Compound & Symmetry & Case & experiment & Functional & Remark & Mean atomic volume [Å³/atom] \\
\hline
monoclinic SnWO5 & Pm & P = 5 GPa & - & PET-OMat-S (machine-learned potential) & - & 12.9 \\
rhombohedral Y2AlInN4 & R3m & - & - & MACE-MPA-0+D3(BJ) (machine-learned potential) & - & 12.5 \\
cubic perovskite RbMgF3 & Pm-3m & - & - & MACE-MPA-0 (machine-learned potential) & - & 14.0 \\
monoclinic ordered Ge0.25Si0.75O2 & C2/m & (010) plane strained biaxially by +2% & - & PET-MAD-S 1.6 (machine-learned potential) & - & 8.4 \\
rhombohedral Cs6OBr4 & R-3c & (10-10) plane strained biaxially by -0.75% & - & PET-OMAD-S (machine-learned potential) & - & 40.9 \\
monoclinic barium bismuthate & C2/m & - & volume = 16.51 Å³/atom (diffraction) & DFT (PBE) & - & 17.1 \\
rhombohedral RuCo & R-3m & - & - & MACE-MPA-0 (machine-learned potential) & not the ground state & 12.6 \\
tetragonal rutile tin dioxide & - & (001) plane strained biaxially by +2% & unstrained SnO2 (P42/mnm): volume = 11.92 Å³/atom (diffraction) & DFT (PBEsol) & - & 12.5 \\
rhombohedral Zn2HfSiO6 & R3 & - & - & DFT (PBEsol) & - & 10.0 \\
monoclinic La4PdNiO8 & C2/m & - & - & DFT (PBE) & not the ground state & 15.1 \\
tetragonal Re2Si & I4/mmm & - & - & PET-OMAD-S (machine-learned potential) & - & 13.4 \\
Ta2W2Mo & Fmm2 & -1.6% uniaxial strain along [001] & - & MACE-MPA-0 (machine-learned potential) & - & 16.7 \\
orthorhombic InB7N8 & Imm2 & - & - & PET-MAD-S 1.6+D3(BJ) (machine-learned potential) & - & 10.4 \\
tetragonal Pb2ZrHfO6 & P4mm & - & - & MACE-MPA-0+D3(BJ) (machine-learned potential) & - & 14.6 \\
tetragonal La7Co2Ag & P4/mbm & - & - & DFT (PBE) & - & 29.3 \\
orthorhombic MnFePtNi & Pmmm & (010) plane strained biaxially by +0.8% & - & SevenNet-l3i5 (machine-learned potential) & - & 12.7 \\
monoclinic WMo3S6Se2 & Cm & (100) plane strained biaxially by +1.5% & - & r2SCAN+D3(BJ) & - & 19.0 \\
trigonal ordered In0.25Ga0.75N & P3m1 & (0001) plane strained biaxially by +0.5% & - & DFT (PBE) & - & 12.9 \\
cubic KLaHf2O6 & Fm-3m & - & - & DFT (PBE) & - & 14.1 \\
perovskite potassium nickel trifluoride & - & - & - & DFT (r2SCAN) & not the ground state & 12.9 \\
tetragonal ordered Si0.5Ge0.5 & I-4m2 & - & - & DFT (PBEsol) & - & 16.6 \\
orthorhombic InGaPSb & Pmm2 & (100) plane strained biaxially by -1.2% & - & DFT (PBEsol) & - & 26.4 \\
ZrTaSi2 & Pmmn & - & - & PET-OMAD-S (machine-learned potential) & - & 16.6 \\
rhombohedral Ga4NP2As & R3m & - & - & GFN1-xTB (tight binding) & - & 20.6 \\